First-principles data

DFT (LDA) gives a sheet of GeTe (remark: without LO-TO splitting) a top optical phonon of 195 cm⁻¹.
DFT-PBE predicts that the yttrium lutetium aluminum oxide YLuAl6O12 [#1] has a volume of 11.2 Å³ per atom.
DFT (r2SCAN) gives MgLa2WO6 [R-3] (+3.6% biaxial strain in the (11-20) plane) a volume of 12.8 Å³ per atom.
DFT (r2SCAN) predicts that SnGeSi$_2$O$_8$ [P1] (under uniaxial strain of -0.75% in the [001] direction) has a longest distance from O to its first shell of neighbours of 1.955 Å.
As measured, unstrained TiO2 (phase not stated) has a density of 4.28 g/cm³ (300 K). DFT (r2SCAN) gives TiO$_2$ [P3$_2$21] (under uniaxial strain of +1.6% in the [1$\bar{1}$00] direction) a lattice constant a of 5.783 Å, a lattice constant c of 6.235 Å, a density of 2.226 g/cm³, a mean distance to the nearest neighbour of 1.812 Å, a shortest distance from Ti to its first shell of neighbours of 1.810 Å and a longest distance from Ti to its first shell of neighbours of 1.815 Å.
PET-MAD-S 1.6 (machine-learned potential) predicts that InAlAsSb [Pmm2] (-1% biaxial strain in the (001) plane) (remark: without LO-TO splitting) has a top optical phonon of 332 cm⁻¹.
In the lab, PbSnO3 (Fd-3m) shows a volume of 15.39 Å³/atom (diffraction). PET-MAD-S 1.6 (machine-learned potential) gives cubic perovskite PbSnO$_3$ [Pm$\bar{3}$m] a volume of 13.6 Å³ per atom.
DFT-PBE predicts that GeSi$_2$O$_6$ [C222] (under uniaxial strain of +0.5% in the [010] direction) has a mean electron mass of 0.54 electron masses.
In the lab, Rb2Se (Fm-3m) shows a volume of 42.97 Å³/atom (diffraction). PET-MAD-S 1.6 (machine-learned potential) gives antifluorite Rb$_2$Se a volume of 43.2 Å³ per atom.
DFT-PBE predicts that EuSiSb$_2$ [P3m1] (remark: doubtful) has a density of states within about 0.2 eV of the Fermi level of 0.827 states/eV per atom and a spin polarisation near the Fermi level of 29.29 %.
DFT (r2SCAN) predicts that ordered TiGe$_{0.5}$Si$_{0.5}$ [C222] has a density of states within about 0.2 eV of the Fermi level of 0.348 states/eV per atom and a mean Fermi velocity of 3.786 10⁵ m/s.
DFT-PBEsol gives Ba$_3$SnTi$_2$O$_9$ [P4/mmm] a calculated band gap of 1.73 eV.
Experimentally, Si0.5Ge0.5 (alloy, amorphous) has an optical gap of 1.43 eV (film, hydrogenated a-Si,Ge:H, about 50 at.% Ge, magnetron sputtered, Tauc plot). DFT-PBEsol predicts that zincblende Si$_{0.5}$Ge$_{0.5}$ [F$\bar{4}$3m] (+1% isotropic strain within the (001) plane) has a calculated band gap of 0.30 eV.
rev-vdW-DF2 predicts that CaZnGeAs2 [P-6m2] has a volume of 24.8 Å³ per atom.
DFT-PBEsol gives InGaZnO$_4$ [R3m] (+2% biaxial strain parallel to (0001), zero out-of-plane strain) (remark: doubtful) a hole mass (harmonic mean over directions) of 0.976 m_e and an energy relative to the unstrained cell of 10.75 meV/atom.
DFT (r2SCAN) gives CsInCl$_2$ [Cmcm] a density of 3.707 g/cm³, a mean distance to the nearest neighbour of 3.141 Å, a lattice constant a of 4.221 Å, a lattice constant b of 22.26 Å, a lattice constant c of 6.078 Å and a mean distance from the In site to its 5 nearest neighbours of 3.107 Å.